DFT results

Formula  Space group  System  Theory  Volume [Å³/atom]  measured
NaS  P6_3/mmc  -  SevenNet-l3i5 (machine-learned potential)  28.6  NaS (R-3m): volume = 26.23 Å³/atom (diffraction)
Heusler ScCu2In  -  -  LDA  15.1  volume = 16.09 Å³/atom (diffraction)
WC-type NbN  P-6m2  -  AM05  10.7  volume = 10.44 Å³/atom (diffraction)
Li7SbO6  R3  -  r2SCAN+SOC  9.2  volume = 9.05 Å³/atom (diffraction)
Co2Ni2SiGe3  Pm  -  SevenNet-l3i5 (machine-learned potential)  13.0  -
La2Ru3Fe3Si4  P2/m  -1% [010] uniaxial strain  PBE  15.9  -
CdZnAsF  P-6m2  6 GPa  PBEsol  19.3  -
VMoB4  Pmmm  -  PBEsol  8.2  -
Hf2Zr2AuCu  C2/m  -  PET-OMat-S (machine-learned potential)  20.1  -
PtSi  F-43m  -  PET-OMAD-S (machine-learned potential)  19.3  PtSi (Pnma): volume = 14.95 Å³/atom (diffraction)
HfTi2NbN4  P2/m  at 4 GPa  MACE-MPA-0 (machine-learned potential)  10.3  -
InAlSb2  P-4m2  2 GPa  PBE+SOC  31.8  -
orthorhombic MoGe2  -  biaxially strained by +1.5% in the (001) plane  PBEsol  15.8  unstrained MoGe2 (Pnma): volume = 15.65 Å³/atom (diffraction)
Ca2NH  P-3m1  -  PBE+D3(BJ)  15.6  Ca2NH (Fd-3m): volume = 16.28 Å³/atom (293 K, diffraction)
TiNb2N3  P4/mmm  -  PET-OMAD-S (machine-learned potential)  10.2  -
GaCu2InO4  P-3m1  -  r2SCAN+D3(BJ)  12.1  -